Compound	Symmetry	System	Method	Average volume per atom [Å^3/atom]	measured
SrPtCuZn	R3m	-	DFT-HSE06	21.9	-
LaZrCu2Sb2	P-3m1	-	DFT-PBEsol	21.1	-
SiGe5P6	Cm	-	HSE06+D3(BJ)	20.4	-
P3Cl	Cmc21	-	rVV10	21.4	-
antiperovskite Ni3ZnC	-	-	HISS	10.2	-
Cs2NaLi3F6	C2	-	DFT-r2SCAN	14.5	-
ZrNb2N	P4/nmm	-	PET-OMat-S (machine-learned potential)	15.6	-
W2VMo3Cr2	I4mm	-	DFT-r2SCAN	14.4	-
CdZnO2	P-4m2	-	r2SCAN+rVV10	13.7	-
Na2CuSbS4	I-42m	-	DFT-PBEsol	24.0	-
GdScO2	R-3m	pressurized to 12 GPa	PBEsol+U	15.7	-
YScNb2Ge2	P4mm	-	HSEsol	19.6	-
Ta2Se	P4/nmm	-	SCAN+rVV10	18.7	volume 18.67 Å³/atom (diffraction)
In2PAs	Pmc21	-	PBEsol+D3(BJ)	25.9	-
L12 Pt3Ag	Pm-3m	-0.8% axial strain in the [001] direction	DFT (LDA)	14.9	unstrained Pt3Ag (Pm-3m): volume 14.83 Å³/atom (diffraction)
ScYIr4	F-43m	-	DFT-r2SCAN	17.2	-
Co3Si	P63/mmc	+3% biaxial strain in the (10-10) plane	DFT-HSE06	10.4	-
IrRhIn2	Fm-3m	-	DFT-r2SCAN	16.6	-
NiCu2	I4/mmm	-	AM05	10.9	-
Ba3SrO4	Cmmm	-	PBEsol+D3	19.6	-
Ti4Bi2SbAs5	Pm	-	DFT-HSE06	18.9	-
Zn4AsPN6	Cm	+1% biaxial strain in the (010) plane	PET-OMAD-S (machine-learned potential)	11.1	-
Cd3HgS3Te	R3m	-	DFT-r2SCAN	27.8	-
Eu2Cu2SiGe	P-6m2	-	DFT-r2SCAN	21.2	-